DFT results

[r2SCAN meta-GGA] InGaAl2Sb2As2 (space group Cm): volume = 27 Å³ per atom
[r²SCAN+SOC] SrCaS6 (strontium calcium sulfide) (space group #81): volume = 22 Å³ per atom
[r2SCAN meta-GGA] intermetallic Pd9MgZn2 (space group #164): volume = 15 Å³ per atom
[HSE06 hybrid DFT] intermetallic SrCaPt3Zn (space group #160), +0.75% uniaxial deformation along [1-100]: volume = 19 Å³ per atom
[MACE-MPA-0 (machine-learned potential)] Na2YScS4 (sodium yttrium scandium sulfide) (space group #10): volume = 22 Å³ per atom
[PBEsol+D3(BJ)] Au2MgSiO4 (space group C2/m): volume = 11 Å³ per atom
[DFT-LDA] lead diselenide (PbSe2) (space group #140): volume = 26 Å³ per atom
[MS2] intermetallic AgYZn4 (space group #191): volume = 17 Å³ per atom
[PET-OMat-S (machine-learned potential)] Zr2RhP (space group Amm2): volume = 18 Å³ per atom
[DFT (PBEsol)] Rb2AgInF6 (space group Fm-3m): volume = 18 Å³ per atom
[PET-OMat-S+D3(BJ) (machine-learned potential)] 3R-molybdenum disulfide (space group #160), +1% uniaxial deformation along [0001]: volume = 18 Å³ per atom [experiment: unstrained MoS2 (R3m): volume = 17.73 Å³/atom (diffraction)]
[PET-OMat-S (machine-learned potential)] ZrNb4 (space group C2/m): volume = 19 Å³ per atom
[PET-OMAD-S (machine-learned potential)] intermetallic Pd2Cu2InSn (space group #107), biaxial ε_∥ = -0.8%, (110) plane: volume = 16 Å³ per atom
[DFT (PBEsol)] intermetallic Hf2TaIr (space group #123): volume = 18 Å³ per atom
[SevenNet-0 (machine-learned potential)] intermetallic Ta3Cu2 (space group #139): volume = 16 Å³ per atom
[r2SCAN meta-GGA] zinc oxide (ZnO) (space group #87): volume = 14 Å³ per atom [experiment: ZnO (P63mc): volume = 11.80 Å³/atom (diffraction)]